Simulation summary

Calculations on potassium metagallate (KGaO₂) (I4̄2d, no. 122) with DD-r2SCANH yield a calculated Eg of 6.51 eV.

With r2SCAN+D3(BJ)-ATM, we obtain for L11 PdAg (R-3m) a calculated Eg of 0.00 eV.

Calculations on LiCuAl₂SeTe₃ (P1, no. 1) with CAM-B3LYP yield a calculated Eg of 5.25 eV.

Calculations on ZrPtZn (P6̄2m, no. 189) (at the lattice parameters of ZrPtAl) with HSE06 hybrid DFT yield a calculated Eg of 0.00 eV.

With HSE06 hybrid DFT, we obtain for CaAuAs (I4₁md, no. 109) a calculated Eg of 0.00 eV.

With HISS+SOC, we obtain for SbSeCl (C2/m, no. 12) a calculated Eg of 1.69 eV.

With GGA-PBEsol, we obtain for InGaAsBi (P3m1) a calculated Eg of 0.00 eV.

With PBE0, we obtain for ZnHfN2 (I-42d) a calculated Eg of 3.96 eV.

In the lab, CaTe (Fm-3m) shows an optical gap of 4.1 eV. Calculations on rocksalt calcium telluride (Fm3̄m, no. 225) with HSE06 hybrid DFT yield a calculated Eg of 2.35 eV.

Calculations on NaAlAsH (P6₃mc, no. 186) with PBE0 yield a calculated Eg of 3.47 eV.

With HISS+SOC, we obtain for PbHgS₂ (C2/m, no. 12) a calculated Eg of 0.65 eV.

Measurements on AuIn2 (Fm-3m) find a band gap of 0 eV (a metal, no gap). Calculations on AuIn₂ (Fm3̄m, no. 225) with r2SCAN-L yield a calculated Eg of 0.00 eV.

Calculations on LaIrGa₃ (I4mm, no. 107) with LDA (VWN) yield a calculated Eg of 0.00 eV.

Experimentally, KLaS2 (R-3m) has an optical gap of 3.82 eV (at room temperature, from the photoluminescence excitation spectrum, on a lightly Eu-doped single crystal). Calculations on potassium lanthanum sulfide (KLaS₂) (R3̄m, no. 166) (-3% [11̄00] uniaxial strain) with HSE06 hybrid DFT yield a calculated Eg of 3.38 eV.

Calculations on W₃Te₅O (Cm, no. 8) with PBE0-1/3 yield a calculated Eg of 2.31 eV.

With WC, we obtain for Cu₂HfP₂ (P3̄m1, no. 164) a calculated Eg of 0.00 eV.

When unstrained ZnSe (phase not stated) is measured, the band gap is 2.7 eV (300 K, direct; zincblende and wurtzite not distinguished). Calculations on zinc selenide (ZnSe) (P3m1, no. 156) (+3% isotropic strain within the (0001) plane) with HSE06 hybrid DFT yield a calculated Eg of 2.14 eV.

With HSE06 hybrid DFT, we obtain for Si3C (Imm2) (-4.5% biaxial strain in the (001) plane) a calculated Eg of 0.00 eV.

Calculations on palmierite-type Ba₃P₂O₈ (shear strain of +2.25% between the [11̄00] and [112̄0] directions) with mTASK yield a calculated Eg of 7.55 eV.

Calculations on TiSnPtSe₆ (P312, no. 149) with r2SCAN0 yield a calculated Eg of 1.80 eV.

Calculations on IrRuSi₂ (Pmn2₁, no. 31) with DFT-LDA yield a calculated Eg of 0.00 eV.

Calculations on Cu₂HgTiSSe₃ (Cm, no. 8) (shear strain of +3% between the [001] and [010] directions) with HSE06 hybrid DFT yield a calculated Eg of 1.03 eV.

With HISS, we obtain for GaSeH (P1, no. 1) a calculated Eg of 2.80 eV.

With HSE06 hybrid DFT, we obtain for NaLiCa₂SbP (Pm, no. 6) a calculated Eg of 1.75 eV.